First-principles data

compound  symmetry  case  experiment  method  remark  result
SnInAu  P4/nmm  -  -  r2SCAN  -  formation energy -0.07 eV per atom
ScSe  P6₃/mmc  -  ScSe (Fm-3m): volume 20.09 Å³/atom (diffraction)  HSE06  -  volume 20.4 Å³ per atom
TaCaGe  P4/nmm  -  -  PET-OMAD-S (machine-learned potential)  -  formation energy -0.47 eV per atom
PtIr₂Ti₃  P4/mmm  -  -  PET-OMAD-S (machine-learned potential)  -  formation energy -0.87 eV per atom
PbMgSnS3  P3m1  -  -  PBEsol  -  shear modulus (Hill average) 32.51 GPa; Young's modulus (Hill average) 83.61 GPa; elastic constant C11 100.9 GPa; elastic constant C12 41.11 GPa; elastic constant C13 50.18 GPa; elastic constant C33 102.2 GPa
Sn₂CuAuPd  P3m1  -  -  r2SCAN  without LO-TO splitting  highest zone-center phonon 195 cm⁻¹
Ti2Ta2Ru  I4/mmm  -  -  r2SCAN  -  volume 16.4 Å³ per atom
MoVN  Imma  -  -  r2SCAN  -  electron-phonon coupling constant λ 0.472; electrons' mean free path at 300 K 4.589 nm
Si₄GeSn₃  P2  +2.4% [001] uniaxial strain, lateral dimensions fixed  -  HSE06  doubtful  calculated band gap 0.22 eV
AlCo₃  Fm-3m  -  -  PBEsol  -  density of states within about 0.2 eV of the Fermi level 1.171 states/eV per atom; mean Fermi velocity 2.223 10⁵ m/s; spin polarisation near the Fermi level -63.70 %; largest spin moment on one atom 1.714 μB
Hg₂LiNaI₆  Cm  -  -  r2SCAN  -  density 5.146 g/cm³; mean distance to the nearest neighbour 2.854 Å; lattice constant a 19.39 Å; lattice constant b 4.564 Å; lattice constant c 8.898 Å; β of the conventional cell 102.2 °
rock-salt BaO  -  under +3% shear between [001] and [110]  -  rigid-ion Morse (force field)  -  energy relative to the unstrained cell 1.001 meV/atom; shear stress 0.514 GPa
CsSnBr3  I4/mcm  -  -  PBEsol  -  volume 37.8 Å³ per atom
ZrTiN  Cmmm  -  -  RPA@r²SCAN  -  energy of mixing from Zr2N and Ti2N in the Pnnm structure 24.80 meV/atom
ZrTiSi  Ima2  -  -  rSCAN  -  volume 17.5 Å³ per atom
ZnAgHfMg  F-43m  -  -  PBEsol  -  bulk modulus 102 GPa
Ga₇Zn  Fm-3m  -  -  PET-OMat-S (machine-learned potential)  without LO-TO splitting  highest zone-center phonon 135 cm⁻¹
ZrTaC  P31m  -  -  PBEsol  -  volume 14.9 Å³ per atom
GaGeS  C2/m  -  -  rVV10  -  highest zone-centre vibration of the computed cell 301.9 cm⁻¹
Ga₃CuSr₂  Pmm2  -  -  PBEsol  -  bulk modulus 41 GPa
Co₂MnS₄  P-1  -  -  PBEsol  not the ground state  formation energy -0.58 eV per atom
TaCa₂O₃  C2/m  -  -  PBEsol  doubtful: a missing or small moment may come from starting with too little spin, or none  density of states within about 0.4 eV of the Fermi level 0.258 states/eV per atom
In₂Pt₂AgCd  P-4m2  -  -  PBEsol  -  elastic constant C33 120.7 GPa; elastic constant C44 9.21 GPa; Poisson's ratio (Hill average) 0.449; longitudinal speed of sound in a polycrystal 3.307 km/s; transverse speed of sound in a polycrystal 1.004 km/s; elastic Debye temperature 123.7 K
HfSnSe2Te2  P-3m1  -3.6% uniaxial strain along [0001]  -  rVV10  -  lowest optical phonon at the zone centre (negative if imaginary) 26.71 cm⁻¹